First-principles data

sX-LDA gives Ag2CdSnS4 (space group I-42m) (on the lattice of Ag2ZnSnS4) a computed band gap E$_g$ of 1.20 eV.

HSE03+SOC gives ordered Mg$_{0.5}$Cd$_{0.5}$ (space group No. 123) (using the PdCd cell parameters) a computed band gap E$_g$ of 0.00 eV.

sX-LDA gives Al$_2$Pt$_2$Ir (space group No. 164) (at p = 10 GPa) a computed band gap E$_g$ of 0.00 eV.

HSEsol predicts that AlBiO$_3$ (space group No. 8) (using the BiGaO$_3$ cell parameters) has a computed band gap E$_g$ of 3.49 eV.

HSE06 predicts that AgAlO2 (space group P63/mmc) (+3.38% shear strain between [11-20] and [0001]) has a computed band gap E$_g$ of 2.88 eV. In experiments on unstrained AgAlO2 (Pna21), the band gap is 2.8 eV (powder).

HISS gives La$_3$O$_4$Br (space group No. 123) (using the Ac$_3$O$_4$Br cell parameters) a computed band gap E$_g$ of 4.56 eV.

HSE06 gives SnPbTe$_2$ (space group No. 166) a computed band gap E$_g$ of 0.67 eV.

r2SCAN+D3(BJ) predicts that AlZnAgSe$_3$ (space group No. 8) has a computed band gap E$_g$ of 1.21 eV.

HLE17 gives Sr3GeN3 (space group R-3) a computed band gap E$_g$ of 0.98 eV.

DD-RSH-CAM gives TaKO$_3$ (space group No. 148) a computed band gap E$_g$ of 8.22 eV. In the lab, TaKO3 (perovskite, Pm-3m) shows a band gap of 3.5 eV (approximate).

r2SCAN predicts that chalcopyrite AgAlS2 (space group I-42d) (+2.4% biaxial strain in the (110) plane) has a computed band gap E$_g$ of 2.39 eV. Experimentally, unstrained AgAlS2 (chalcopyrite, I-42d) has a band gap of 3.13 eV.

B3PW91 predicts that orthorhombic ZnGeN$_2$ (space group No. 33) (+2.25% biaxial strain parallel to (001)) has a computed band gap E$_g$ of 3.34 eV. In experiments on unstrained ZnGeN2 (orthorhombic, Pna21), the band gap is 3.3 eV.